How well do first-principles methods describe HgS (P3221)?

### Electronic dielectric constant
| source | value | notes |
|---|---|---|
| PBE | 6.278 | calculated |
| measured | 6.9 | in the basal plane, optical measurement below the gap |
| measured | 7.9 | α, along c |

### Band gap
| source | value | notes |
|---|---|---|
| GLLB-SC | 3.19 eV | calculated |
| PW91 | 1.78 eV | calculated |
| PBEsol | 1.76 eV | calculated |
| HSE06 | 2.80 eV | calculated |
| optB88-vdW | 0.71 eV | calculated |
| PBE | 1.83 eV | calculated |
| PBE+D3(BJ) | 1.09 eV | calculated |
| GW (G0W0@PBE) | 2.99 eV | calculated |
| PBE0 | 3.51 eV | calculated |
| measured | 2.0 eV | - |

### Density
| source | value | notes |
|---|---|---|
| PBE | 6.88 g/cm³ | calculated |
| measured | 8.2 g/cm³ | cinnabar, calculated from cell data, X-ray cell |
| measured | 8.1 g/cm³ | cinnabar |
| measured | 8.17 g/cm³ | red, hexagonal, 298 K |